## Ba2Bi2O7 [Imma]
MACE-MPA-0 (machine-learned potential) results
formation energy: -1.80 eV/atom

## Hf2ZrV3N6 [P-62m]
PBEsol results
formation energy: -1.34 eV/atom

## K2SI3Br3 [Fmm2]
PBEsol+D3 results
remark: doubtful
hole mass (harmonic mean over directions): 0.787 m_e

## Ti4Nb4Ta4CoCu3 [P-43m]
HSE06 results
largest spin moment on one atom: 1.869 μB

## Mn6S4SeTe [Cm], uniaxially strained by +1.5% along [001], zero transverse strain
SevenNet-0 (machine-learned potential) results
remark: not the ground state
energy relative to the unstrained cell: 1.368 meV/atom
uniaxial stress, positive in tension: 1.199 GPa

## AlGa2N3 [Cmc2_1], -4.5% strain applied along the [001] axis
PBEsol results
lattice constant a: 9.568 Å
lattice constant b: 5.523 Å
lattice constant c: 4.896 Å
density: 5.351 g/cm³
mean distance to the nearest neighbour: 1.891 Å
shortest distance from N to its first shell of neighbours: 1.868 Å

## Pt3Cu4 [R3m]
PET-OMat-S (machine-learned potential) results
volume: 13.7 Å³/atom

## Cs4SnO4 [C2/m]
r²SCAN results
mean distance from the Sn site to its 4 nearest neighbours: 2.018 Å

## Au2CuIn4 [C2/m], pressure: 1 GPa
MACE-MPA-0 (machine-learned potential) results
volume: 21.6 Å³/atom

## half-Heusler TiNiGe [F-43m], uniaxially strained by +2.4% along [111], zero transverse strain
SCAN results
hole mass (harmonic mean over directions): 0.799 m_e
energy relative to the unstrained cell: 7.425 meV/atom
uniaxial stress, positive in tension: 6.749 GPa

## MgAu5Ag2 [I4/mmm], ε_biax = +1.5% in the (100) plane
r²SCAN results
density of states within about 0.2 eV of the Fermi level: 0.267 states/eV per atom
energy relative to the unstrained cell: 2.172 meV/atom
mean in-plane stress, positive in tension: 1.542 GPa

## Fe2ZnSi [P4/mmm], uniaxially strained by +4.5% along [001], zero transverse strain
TM results
magnetic moment: 0.36 μB/atom

## TaIr [Cmcm]
HSE06 results
bulk modulus: 285 GPa

## velikite (Cu2HgSnS4), pressure: 2 GPa
PET-OMAD-S (machine-learned potential) results
volume: 20.3 Å³/atom

## Ta3Cr5 [Cmmm]
WC results
calculated band gap: 0.00 eV

## InMnVF6 [P312], -1.2% uniaxial strain along [11-20]
r²SCAN results
remark: doubtful: the cells may be in different spin or electronic states, so their differences needn't come from the stated change
energy relative to the unstrained cell: -24.70 meV/atom

## Ru5Ni4 [I4/mmm]
PBEsol results
volume: 12.1 Å³/atom

## CuAgGa2S3Te [Cm]
HSE06 results
remark: doubtful: two programs disagree under PBEsol
volume: 22.2 Å³/atom

## PdTl2F6 [P-3m1]
PBEsol+DMFT results
calculated band gap: 0.73 eV

## MnIrPt6 [I4/mmm], +2.4% biaxial strain in the (001) plane
PBEsol+DMFT results
largest lasting moment of a d shell in the paramagnet: 4.301 μB
largest instantaneous moment of a d shell: 4.371 μB

## FeAsO4 [C2]
PBEsol results
magnetic moment: 0.00 μB/atom

## Mg2SiO4 [C2/m]
MACE-MPA-0+D3(BJ) (machine-learned potential) results
volume: 9.2 Å³/atom
experiment: Mg2SiO4 (Pnma): volume = 10.37 Å³/atom (295 K, diffraction)

## Co2NiAgAl4 [Pmm2]
r²SCAN results
remark: doubtful; without LO-TO splitting
highest zone-center phonon: 375 cm-1

## CoPdSi2 [Pmc21]
LAK results
density of states within about 0.2 eV of the Fermi level: 0.286 states/eV per atom

## Co6Ru [C2/m]
r²SCAN results
mean distance from the Ru site to its 12 nearest neighbours: 2.563 Å

## Cu2O [Fm-3m]
r2SCAN+D4 results
calculated band gap: 0.00 eV
experiment: Cu2O (Pn-3m): band gap = 2.0 eV (0 K)

## Ti8MgPdZn2 [I4/mmm]
PBEsol results
bulk modulus: 117 GPa

## C22H24S2 [P-1]
PET-OMat-S+D3(BJ) (machine-learned potential) results
remark: doubtful: it relaxed to a cell whose proportions differ from the given one's by over 8%
volume: 9.1 Å³/atom
experiment: volume = 9.79 Å³/atom (300 K, diffraction)

## BaPbTiNbO6 [I4/mmm]
r²SCAN results
lattice constant a: 5.697 Å
lattice constant c: 16.12 Å
density: 7.382 g/cm³
mean distance to the nearest neighbour: 2.160 Å
shortest distance from O to its first shell of neighbours: 2.005 Å
longest distance from O to its first shell of neighbours: 2.025 Å

## SnGe4Se5 [C2/m], -0.5% uniaxial strain along [100]
MACE-MPA-0 (machine-learned potential) results
volume: 23.6 Å³/atom

## Ti2GaN [R-3m]
optB88-vdW results
volume: 13.1 Å³/atom

## Sr4Rh2Au2CN [I4/mmm]
WC results
volume: 21.8 Å³/atom